r2SCAN meta-GGA gives V6Rh5Pd (Pm, No. 6) a volume of 13.6 Å³/atom.

r2SCAN meta-GGA predicts that Ti5Nb5As6 (Amm2, No. 38) has a volume of 16.1 Å³/atom.

r2SCAN meta-GGA gives Sc2Mn2Ge2C (I4/mmm, No. 139) a volume of 15.7 Å³/atom.

r2SCAN meta-GGA gives Ni2RhAu (P4/mmm, No. 123) a volume of 13.2 Å³/atom.

r2SCAN meta-GGA gives InTa2S6 (P-3m1, No. 164) a volume of 21.9 Å³/atom.

r2SCAN meta-GGA gives Zr2Pd (I4/mcm, No. 140) a volume of 20.2 Å³/atom. In experiments on Zr2Pd (I4/mmm), the volume is 19.87 Å³/atom (diffraction).

r2SCAN meta-GGA gives Hf2Pt9Cu (P4/mmm, No. 123) a volume of 15.5 Å³/atom.

r2SCAN meta-GGA predicts that FrBi(SeO4)2 (R-3, No. 148) has a volume of 19.1 Å³/atom.

r2SCAN+rVV10 predicts that CsBaNbS4 (P21/m) has a volume of 32.1 Å³/atom.

r2SCAN meta-GGA predicts that ScMg2Rh4In (P4/mmm, No. 123) has a volume of 15.6 Å³/atom.

r2SCAN+U+rVV10 gives Cs2AgCrCl6 (Fm-3m, No. 225) a volume of 26.1 Å³/atom.

r2SCAN meta-GGA gives LaIn (P4/mmm, No. 123) a volume of 30.6 Å³/atom.